Compound	Symmetry	Case	Method	Remark	Volume [Å³/atom]	experiment
monoclinic InSc3O6	Cm, no. 8	ε_biax = +2.4% in the (010) plane	PET-MAD-S 1.6 (machine-learned potential)	-	12.7	-
tetragonal YPt2CdP	P4/nmm, no. 129	-	GGA-PBEsol	-	19.0	-
YAH (yttrium monoaluminate)	-	-	vdW-DF-C09	-	11.8	volume 12.34 Å³/atom (diffraction)
monoclinic Hf3SiO8	P2/m, no. 10	under 10 GPa	GGA-PBEsol	-	10.8	-
orthorhombic K2SnTe3	Cmce, no. 64	-	GGA-PBE	-	37.8	volume 36.01 Å³/atom (170 K, diffraction)
monoclinic TiMo2VTe8	Pm, no. 6	-	PBE+D3(BJ)	-	24.0	-
monoclinic LiCu3Al4O8	C2, no. 5	ε_biax = -1.5% in the (010) plane	rigid-ion Morse (force field)	-	9.6	-
PbCdSe2	R3m	-	GGA-PBEsol	-	32.9	-
trigonal Li6In5Al	P3m1, no. 156	-	PET-MAD-S 1.6 (machine-learned potential)	-	19.2	-
TaCd3	Pm-3m	-	GGA-PBE	-	19.7	-
tetragonal NaGe5	P-421m, no. 113	+1% [110] uniaxial strain	DFT-LDA	-	20.2	-
In2AlN3	I-4m2	-	PET-OMat-S (machine-learned potential)	-	14.1	-
tetragonal elemental iron	I4/mmm, no. 139	-	SevenNet-l3i5 (machine-learned potential)	doubtful	10.7	Fe (Im-3m): volume 11.78 Å³/atom (298 K, diffraction)
Co6HfZr2Si6	C2/m	+0.8% biaxial strain in the (001) plane	GGA-PBEsol	-	13.2	-
FePt2Ni	P4/mmm	-	PET-OMat-S (machine-learned potential)	-	13.2	-
Ag2CuSn	Pmm2	at 15 GPa	PET-MAD-S 1.6 (machine-learned potential)	-	15.3	-